GdB6 (Pm-3m): theory against experiment

C12
- experiment: 51 GPa (single crystal, 200 K, ultrasonic)
- calculated, HSE06 hybrid DFT: 27.4 GPa
- calculated, MACE-MPA-0 (machine-learned potential): 66.18 GPa
- calculated, r2SCAN0: 27.9 GPa
- calculated, PBE+D3: 21.2 GPa
- calculated, rev-vdW-DF2: 22.8 GPa
- calculated, r2SCAN meta-GGA: 23.9 GPa
- calculated, DFT (PBEsol): 22.2 GPa
- calculated, DFT-LDA: 23.9 GPa
- calculated, DFT (PBE): 20.58 GPa
- calculated, vdW-DF3-opt2: 23.5 GPa
- calculated, BEEF-vdW: 22.5 GPa
- calculated, HSE06+D3: 26.4 GPa
- calculated, PBE0: 29 GPa
- calculated, RPBE: 19.4 GPa

C44
- experiment: 42 GPa (single crystal, 200 K, ultrasonic)
- calculated, DFT (PBEsol): 50 GPa
- calculated, vdW-DF-cx: 48.8 GPa
- calculated, DFT (PBE): 49.83 GPa
- calculated, revPBE+D3: 54 GPa
- calculated, DFT-LDA: 54 GPa
- calculated, B3LYP: 56.3 GPa
- calculated, r2SCAN+D4: 56.2 GPa
- calculated, PBE+D3: 53.7 GPa
- calculated, r2SCANh: 57.9 GPa
- calculated, PBE0: 54.8 GPa
- calculated, HSE06 hybrid DFT: 54.3 GPa
- calculated, vdW-DF2: 57.9 GPa
- calculated, r2SCAN meta-GGA: 55.4 GPa
- calculated, RPBE: 49.5 GPa

Volume
- experiment: 9.93 Å³/atom (diffraction)
- calculated, PET-OMat-S (machine-learned potential): 9.929 Å³/atom
- calculated, r2SCANh: 9.81 Å³/atom
- calculated, HSEsol: 9.67 Å³/atom
- calculated, r2SCAN meta-GGA: 9.85 Å³/atom
- calculated, r2SCAN, at 300 K with vibrations: 9.99 Å³/atom
- calculated, DFT-LDA: 9.51 Å³/atom
- calculated, DFT (PBE): 9.94 Å³/atom
- calculated, MACE-MPA-0 (machine-learned potential): 9.963 Å³/atom
- calculated, vdW-DF3-opt2: 9.83 Å³/atom
- calculated, PBE0: 9.79 Å³/atom
- calculated, DFT (PBEsol): 9.76 Å³/atom
- calculated, PBE+D3: 9.7 Å³/atom
- calculated, B3LYP: 9.93 Å³/atom
- calculated, HSE06 hybrid DFT: 9.794 Å³/atom

Highest zone-center phonon (calculated without LO-TO splitting)
- experiment: 1279 cm⁻¹ (A1g mode, Raman)
- calculated, r2SCAN meta-GGA: 1341 cm⁻¹
- calculated, DFT (PBEsol): 1347 cm⁻¹
- calculated, HSE06 hybrid DFT: 1351 cm⁻¹
- calculated, PET-OMat-S (machine-learned potential): 1316 cm⁻¹

Bulk modulus
- experiment: 190 GPa (single crystal, 298 K, X-ray compression)
- calculated, HSE06 hybrid DFT: 182 GPa
- calculated, DFT (PBEsol): 174 GPa
- calculated, r2SCAN0: 186 GPa
- calculated, r2SCAN+D4: 182 GPa
- calculated, PBE0: 183 GPa
- calculated, r2SCAN meta-GGA: 179 GPa
- calculated, rVV10: 169 GPa
- calculated, DFT (PBE): 169 GPa
- calculated, optB86b-vdW: 171 GPa
- calculated, r2SCAN+D3: 182 GPa
- calculated, r2SCAN, Reuss's bound at 300 K: 170 GPa
- calculated, vdW-DF-cx: 170 GPa
- calculated, HSEsol: 186 GPa
- calculated, LAK: 179 GPa

Debye temperature
- experiment: 745 K
- calculated, r2SCAN meta-GGA: 677 K